Calculated properties

Bi2 C2 Zr3 (R3̄m, rhombohedral) was studied in r²SCAN, where its calculated VBM–CBM gap equals 0.00 eV.

CaTaSiO4N (C2/c) was studied in HSE06, where its calculated VBM–CBM gap equals 2.95 eV.

Within DD-RSH-CAM with spin-orbit coupling, HgZn₆O₇ (mercury zinc oxide) (P2₁, monoclinic) is found to have a calculated VBM–CBM gap of 3.18 eV.

Within r²SCAN, Cs₃Sc₈S₁₂ (cesium scandium sulfide) (P2/m, monoclinic) is found to have a calculated VBM–CBM gap of 0.00 eV.

Cu3 O1 P1 Se3 (Cm, monoclinic) was studied in HSE06, where its calculated VBM–CBM gap equals 1.27 eV.

Within HSE06, LaBiO4 (P2/c) is found to have a calculated VBM–CBM gap of 2.34 eV.

Measurements on GeO2 (P42/mnm) find a band gap of 4.68 eV (rutile, 10 K, optical absorption). rutile GeO2 (P42/mnm) was studied in an optimally tuned hybrid with spin-orbit coupling, where its calculated VBM–CBM gap equals 4.66 eV.

AgBi₁₁In₂₀O₄₈ (silver bismuth indium oxide) (C2, monoclinic) was studied in r2SCANh, where its calculated VBM–CBM gap equals 1.02 eV.

Ca2PbSnSi2O10 (P-1) was studied in r²SCAN, where its calculated VBM–CBM gap equals 2.96 eV.

Experimentally, ZrGeTe (P4/nmm) has a band gap of 0 eV (tetragonal ZrSiS-type (PbFCl-type), metallic, no gap). ZrGeTe (P4/nmm) was studied in r2SCAN+rVV10, where its calculated VBM–CBM gap equals 0.00 eV.

Within r²SCAN, Mg₇AlO₇ (magnesium aluminum oxide) (P4/mmm, tetragonal) is found to have a calculated VBM–CBM gap of 0.00 eV.

F10 K1 Na1 Sb2 (P1, triclinic) was studied in HSE06, where its calculated VBM–CBM gap equals 4.19 eV.

K₂MgZnAs₂ (potassium magnesium zinc arsenide) (Ibam, orthorhombic) was studied in HSE06, where its calculated VBM–CBM gap equals 1.72 eV.

LiSiC (P-3m1) was studied in r²SCAN, where its calculated VBM–CBM gap equals 0.00 eV.

Within HSE06, Cu1 Ga1 Se2 Si1 Te2 (C2, monoclinic) is found to have a calculated VBM–CBM gap of 1.91 eV.

NaCaBiWO6 (R3) was studied in r²SCAN, where its calculated VBM–CBM gap equals 3.05 eV.

MgAl₂N₂ (magnesium aluminum nitride) (R3̄m, rhombohedral) was studied in HSE06, where its calculated VBM–CBM gap equals 1.26 eV.

Within HSE06, TiO(SO4)·H2O (P212121) is found to have a calculated VBM–CBM gap of 4.20 eV.

Within HSE06, As1 In1 Mg1 Te1 (P3̄m1, trigonal) is found to have a calculated VBM–CBM gap of 0.00 eV.

Ir1 P1 Sb1 (P2₁/c, monoclinic) was studied in HSE06, where its calculated VBM–CBM gap equals 1.47 eV.

Al1 As3 Hg1 Si1 (C222, orthorhombic) was studied in HSE06, where its calculated VBM–CBM gap equals 0.75 eV.

Ge1 Li4 Se4 (Pnma, orthorhombic) was studied in HSE06, where its calculated VBM–CBM gap equals 2.57 eV.

Mg4PoSe3 (R3m) was studied in HSE06, where its calculated VBM–CBM gap equals 1.55 eV.

Ta3W2AuSb (I4/mmm) was studied in r²SCAN, where its calculated VBM–CBM gap equals 0.00 eV.

LaBiAl2O6 (Cmc21) was studied in DD-RSH-CAM with spin-orbit coupling, where its calculated VBM–CBM gap equals 4.95 eV.

Within HSE06, K₂CuSb (potassium copper antimonide) (Cmcm, orthorhombic) is found to have a calculated VBM–CBM gap of 1.75 eV.

Cs1 Ga1 S1 Te1 (C2/c, monoclinic) was studied in HSE06, where its calculated VBM–CBM gap equals 3.09 eV.

Measurements on KTaO3 (Pm-3m) find a band gap of 3.5 eV (perovskite). cubic perovskite KTaO₃ was studied in HSE06, where its calculated VBM–CBM gap equals 3.58 eV.

Within HSE06, Be2 Mg1 Se1 Te2 (P3m1, trigonal) is found to have a calculated VBM–CBM gap of 3.09 eV.

Ge1 Mg10 Te12 (P3, trigonal) was studied in HSE06, where its calculated VBM–CBM gap equals 1.62 eV.

Within DD-RSH-CAM, C3H10PO3N (P21) is found to have a calculated VBM–CBM gap of 10.17 eV.

Within HSE06, Zn2Sn5P8 (P-42m) is found to have a calculated VBM–CBM gap of 1.34 eV.